szomolnokite (FeSO4·H2O) [C2/c]
functional: HSE06+D3
remark: D3 may have made this false
computed Eg (direct): 4.32 eV

tetragonal Ir2EuSi2 [I4/mmm]
functional: HSE06+D3
E_f: -1.1 eV/atom

cubic TaTl3S4 [I-43m]
functional: revPBE
cell length a: 8.018 angstrom
measured: a = 7.67 Å (diffraction)

SnNiZr half-Heusler
functional: HSE06, corrected for spin-orbit coupling
computed E_gap: 0.6 eV
measured: band gap = 0.46 eV (activation of high-temperature resistivity)

Cs [Fm-3m]
functional: vdW-DF2
longitudinal wave velocity vl: 1.28 km s⁻¹
transverse sound speed cT: 0.614 km s⁻¹
TD: 41.9 K
measured: Cs (Im-3m): transverse speed of sound = 590 m/s (295 K); Cs (bcc, Im-3m): longitudinal speed of sound = 1090 m/s (293 K), Debye temperature = 40 K

monoclinic Ga3CuK2Se6 [C2/c]
functional: r²SCAN-L
cell length a: 11.079 angstrom
cell length b: 11.111 angstrom
c: 20.754 angstrom
angle β between lattice vectors a and c: 97.62 degrees

dioptase (CuSiO3·H2O)
functional: revPBE+D3
remark: in its own antiferromagnetic order
total magnetic moment per atom: 0.0 μ_B/atom

Heusler SnTiPd2
functional: vdW-DF2
total magnetic moment per atom: 0.0 μ_B/atom